Computed values

C14H12Br4 (space group P-1, No. 2) (at a pressure of 1 GPa) was studied in rVV10, where its average volume per atom equals 11 Å³ per atom. Experiment gives C14H12Br4 (P-1) at ambient pressure a volume of 12.28 Å³/atom (100 K, diffraction).